Within PBE, LiZrTa (P6₃/mmc) is found to have a cell volume per atom of 18 A^3/atom.
Ge₄InBiSb₂Te₁₀ (Pm) was studied in PBE, where its cell volume per atom equals 33 A^3/atom.
Within PBE, YLuTaNbO8 (P2) is found to have a cell volume per atom of 12 A^3/atom.
ordered In₀.₅Ga₀.₅Se (I4/mcm) was studied in PET-OMAD-S (machine-learned potential), where its cell volume per atom equals 25 A^3/atom.
TiMoAl4 (P2/m) was studied in PET-OMat-S (machine-learned potential), where its cell volume per atom equals 16 A^3/atom.
Within r2SCAN+D3(BJ), ordered Bi₂Te₂.₅Se₀.₅ (R3m) is found to have a cell volume per atom of 34 A^3/atom.
Measurements on ZnTe (F-43m) find a volume of 28.08 Å³/atom (diffraction). Within PET-OMAD-S (machine-learned potential), sphalerite-type ZnTe is found to have a cell volume per atom of 28 A^3/atom.
In experiments on MoAlB (Cmcm), the volume is 11.61 Å³/atom (diffraction). Within r2SCAN, MoAlB MAB phase is found to have a cell volume per atom of 12 A^3/atom.
ordered CoGe₀.₅Si₀.₅ (P2₁) was studied in r2SCAN, where its cell volume per atom equals 11 A^3/atom.
LiBiHf₂O₆ (R3) was studied in PBEsol, where its cell volume per atom equals 13 A^3/atom.
Hf3Mo2WN6 (P-62m) was studied in MACE-MPA-0 (machine-learned potential) (remark: doubtful: it relaxed to a cell whose proportions differ from the given one's by over 8%), where its cell volume per atom equals 11 A^3/atom.
ordered Ta₀.₅Nb₁.₅O₅ (Pm) was studied in LDA, where its cell volume per atom equals 17 A^3/atom.
Ti2C (Fd-3m) was studied in LDA, where its cell volume per atom equals 13 A^3/atom.
Within LDA, ordered Ba₀.₅Sr₀.₅Si₆ (Amm2) is found to have a cell volume per atom of 19 A^3/atom.
CdHgPCl (R3m) was studied in PET-MAD-S 1.6+D3(BJ) (machine-learned potential), where its cell volume per atom equals 27 A^3/atom.
Within rev-vdW-DF2, hexagonal GeSb₂Te₄ is found to have a cell volume per atom of 31 A^3/atom.